Simulation summary

* ordered Ga$_{0.25}$Al$_{0.75}$N in Pm, no. 6, biaxially strained by +2% in the (010) plane, cell otherwise fixed: DFT (r2SCAN) hole effective mass (harmonic mean over directions) 0.701 m_e, ΔE vs. the undeformed cell 12.81 meV per atom, ⟨σ$_∥$⟩ (tension positive) 9.287 GPa
* lead indium niobate in Amm2, no. 38: DFT (r2SCAN) (remark: without LO-TO splitting) maximum zone-center phonon frequency (no LO-TO splitting) 744 cm⁻¹
* CoPtCuNi in P4mm, no. 99: SCAN mean density of states in a window of roughly ±0.2 eV centred on E$_F$ 0.880 states/eV per atom, average Fermi velocity 3.408 10⁵ m/s, spin polarization near the Fermi level -58.36 %, largest local spin magnetic moment μ$_{spin}$ 2.047 Bohr magnetons
* Ta in Im-3m: DFT (PBEsol) mean density of states in a window of roughly ±0.2 eV centred on E$_F$ 1.310 states/eV per atom, average Fermi velocity 6.094 10⁵ m/s
* TiSi$_7$C$_8$ in P3m1, no. 156, biaxially strained by -4.5% in the (0001) plane, cell otherwise fixed: DFT-LDA average nearest-neighbour interatomic distance 1.825 Å, smallest first-neighbour distance of titanium 1.921 Å, maximum first-shell bond length around titanium 2.011 Å
* HfAsI in P3m1, no. 156, under biaxial strain of +1% in the (0001) plane: hybrid DFT (HSE06) calculated E$_g$ 2.08 eV
* lanthanum aluminum germanide in P$\bar{6}$m2, no. 187, at the lattice parameters of LaGaGe: DFT (PBE) (remark: doubtful) mean density of states in a window of roughly ±0.2 eV centred on E$_F$ 0.218 states/eV per atom
* SnSi$_2$Ge$_3$ in Cm, no. 8, Cm-ordered: GFN1-xTB (tight binding) isotropic aggregate V$_P$ 5.087 km/s, polycrystalline transverse sound velocity 2.693 km/s, Debye temperature from elastic wave velocities 308.7 K
* Mg$_2$Zn$_2$S$_3$Se in P3m1, no. 156, under biaxial strain of +1.6% in the (0001) plane: SevenNet-l3i5+D3(BJ) (machine-learned potential) V/N 22.1 Å^3/atom
* Ca$_3$Ni$_3$Cu$_5$Sn$_4$ in P6$_3$mc, no. 186: DFT (PBE) largest local spin magnetic moment μ$_{spin}$ 0.000 Bohr magnetons
* rock-salt indium(III) nitride in Fm$\bar{3}$m, no. 225, under biaxial strain of +0.75% in the (001) plane: GFN1-xTB (tight binding) V/N 14.5 Å^3/atom [experimental value: unstrained InN (P63mc): volume 15.39 Å³/atom (diffraction)]
* B20 nickel monosilicide, uniaxial strain ∥ [110]: -1.5%: LDA (VWN) mean density of states in a window of roughly ±0.2 eV centred on E$_F$ 0.339 states/eV per atom
* Au$_4$Al$_5$Zn$_3$ in P$\bar{4}$2m, no. 111: PET-OMat-S (machine-learned potential) lowest zone-center optical phonon frequency (negative if imaginary) 58.81 cm⁻¹
* RbGeBrI$_2$ in Cm, no. 8, uniaxial strain ∥ [001]: +3.6%: PET-OMat-S (machine-learned potential) (remark: without LO-TO splitting) maximum zone-center phonon frequency (no LO-TO splitting) 189 cm⁻¹
* TaSiC$_2$ in P6$_3$mc, no. 186: SevenNet-0 (machine-learned potential) (remark: doubtful: it relaxed to a cell whose proportions differ from the given one's by over 8%) V/N 12.0 Å^3/atom
* AlBN$_2$ in P3m1, no. 156: rev-vdW-DF2 formation enthalpy -0.64 eV/atom
* Ba$_2$PCl in R$\bar{3}$m, no. 166, uniaxial strain ∥ [11$\bar{2}$0]: +1.6%: HSE06@PBE calculated E$_g$ 1.82 eV
* SnGe$_2$O$_6$ in C222, no. 21: DFT (PBE) V/N 18.6 Å^3/atom
* WGeSi$_2$O$_8$ in P3m1, no. 156: revTPSS hole effective mass (harmonic mean over directions) 2.208 m_e
* MnAu$_2$ in I4/mmm, no. 139, under biaxial strain of +3% in the (001) plane: revPBE magnetic moment 1.34 μ_B/atom [experimental value: unstrained MnAu2 (tetragonal, I4/mmm): saturation moment per atom 1.16 μB (in a saturating field, field-induced ferromagnetic state, extrapolated to infinite field and 0 K, magnetization)]
* K$_2$ZrWO$_6$ in P4/mmm, no. 123: SCAN (remark: doubtful: it includes the strain energy of another functional's geometry) formation enthalpy -2.70 eV/atom
* SiC in I-4m2, -2% biaxial strain in the (001) plane: PBE+D3(BJ)-ATM V/N 10.3 Å^3/atom [experimental value: unstrained SiC (R3m): volume 10.33 Å³/atom (diffraction)]
* TiVSi in R3m, no. 160: PET-OMat-S (machine-learned potential) V/N 15.7 Å^3/atom
* ThAu in Cmcm, no. 63, under biaxial strain of +1.5% in the (001) plane: MACE-MPA-0 (machine-learned potential) V/N 26.7 Å^3/atom